Compound	Functional	Heat of formation [eV/atom]	lab value
CrB-type PrNi	BLYP	-0.4	formation enthalpy = -56.2 kJ/mol (by direct synthesis calorimetry)